DFT results

crystal	space group	case	theory	result	experiment
monoclinic Y3GaTe2 (yttrium gallium telluride)	C2/m	-	DFT-r2SCAN	shear modulus 35 GPa; Young's modulus 88 GPa	-
double perovskite Ba2CuOsO6	-	double counting: following, kelvin: 600	r2SCAN+DMFT at 600 K, paramagnetic	Eg (DMFT, paramagnetic) 0.0 eV; largest long-lived local moment along one axis in paramagnetic DMFT 0.86 μ_B; largest DMFT instantaneous on-site magnetic moment (z component) 0.96 μ_B	-
cubic BaB6 (barium boride)	Pm-3m	-	DFT-r2SCAN	bulk elastic modulus 150 GPa	-
monoclinic Pb2O3 (lead oxide)	P21/c	-	evGW0	calculated band gap 2.3 eV	-
trigonal MnTeS	P3m1	-	r2SCAN+rVV10	mean atomic volume 22 Å3/atom	-
monoclinic Zr2CoSi2 (zirconium cobalt silicide)	C2/m	-	DFT-r2SCAN	bulk elastic modulus 160 GPa	-
orthorhombic SrNiGe2 (strontium nickel germanide)	Cmcm	-	DFT-r2SCAN	E_f -0.5 eV/atom	-
tetragonal ordered Cd0.75Zn0.25Te	I-42m	(103) slab	r2SCAN+rVV10	specific surface energy 0.5 J m-2	-
La2Ir5B4	Fmmm	(011) surface	DFT-r2SCAN	specific surface energy 1.8 J m-2	-
hexagonal FeSn	-	-	DFT-r2SCAN	μ_0M (r2SCAN) 0.77 T; self-consistent r2SCAN anisotropy field -2.0 T; theoretical limit of the maximum energy product (self-consistent r2SCAN) 0 kJ/m³; magnetic hardness parameter κ (self-consistent r2SCAN) 0.00	-
monoclinic VMoF6 (vanadium molybdenum fluoride)	C2/m	-	DFT-r2SCAN	E_f -3.0 eV/atom	-
cubic TlUO3 (thallium uranium oxide)	Pm-3m	(210) slab	DFT-r2SCAN	specific surface energy 0.9 J m-2	-
tetragonal MgCdSi2P4	I-4	-	DFT-r2SCAN	bulk elastic modulus 81 GPa	-
hexagonal CoO	-	-	r2SCAN+U+rVV10	bulk elastic modulus 148 GPa	CoO (Fm-3m): bulk modulus 190.5 GPa (powder, high-pressure X-ray diffraction)
dolomite CaMg(CO3)2	R-3	-	DFT-r2SCAN	bulk elastic modulus 99 GPa	bulk modulus 94.3 GPa (dolomite, 298 K)
monoclinic Sr2FeAl3O8 (strontium iron aluminum oxide)	P21	(010) slab	DFT-r2SCAN	specific surface energy 1.4 J m-2	-